First-principles data

PBEsol run on rhombohedral ordered PbHf₀.₅Ti₀.₅O₃ in #160 finished: volume per atom = 13.1 Å³ per atom
PBE run on hexagonal zinc(II) sulfide, uniaxial strain ∥ [1-100]: +3%, transverse dimensions constant (remark: without LO-TO splitting) finished: highest phonon wavenumber at q = 0 (without LO–TO splitting) = 312 cm^-1 [experiment: unstrained ZnS (F-43m): highest zone-centre phonon = 278 cm⁻¹ (at 16 K, by Raman scattering)]
PBE run on trigonal VNBr in #164 finished: calculated band gap = 0.00 eV
revPBE run on trigonal ordered Mg₀.₂₅Cd₀.₇₅S₀.₅Se₀.₅ in #156 finished: formation enthalpy = -0.79 eV/atom